Calculated properties

* SbGa2NAs2 (Imm2): MACE-MPA-0 (machine-learned potential) (remark: without LO-TO splitting) highest optical phonon frequency at Γ 317 cm^-1
* InAs (P63mc), on the lattice of InSb: LDA (remark: without LO-TO splitting) highest optical phonon frequency at Γ 169 cm^-1; vs experiment: unstrained InAs (F-43m): highest zone-centre phonon = 214.8 cm⁻¹